Computed values

K$_{2}$SiS$_{4}$ (space group P-1) | DFT (r2SCAN) | K$_{0}$: 15 GPa
Ca2(O2)Cl2 (space group C2/m) | r²SCAN+rVV10 | K$_{0}$: 30 GPa
NiRb$_{3}$O$_{3}$ (space group P2$_{1}$/c) | r²SCAN+U | K$_{0}$: 31 GPa
Al$_{4}$MoW$_{3}$B$_{4}$ (space group Pmm2) | DFT (r2SCAN) | K$_{0}$: 240 GPa
strontium metatantalate (SrTa$_{2}$O$_{6}$) (space group Amm2) | DFT (r2SCAN) | K$_{0}$: 165 GPa
CdI2-type titanium ditelluride | DFT (r2SCAN) | K$_{0}$: 21 GPa; vs lab value: bulk modulus 28.6 GPa (1T, CdI2-type trigonal, powder, high-pressure synchrotron XRD)
Hf4InGaC2 (space group P-6m2) | DFT (r2SCAN) | K$_{0}$: 144 GPa
WV$_{7}$O$_{16}$ (space group Fmmm) | DFT (r2SCAN) | K$_{0}$: 238 GPa
CuZr$_{3}$O (space group Cmcm) | DFT (r2SCAN) | K$_{0}$: 150 GPa
WLaB$_{4}$ (space group Pbam) | DFT (PBEsol) | K$_{0}$: 213 GPa
PbSc2Te3Se (space group Pnma) | DFT (r2SCAN) | K$_{0}$: 42 GPa
SrPb2Ge2O7 (space group R-3c) | DFT (r2SCAN) | K$_{0}$: 43 GPa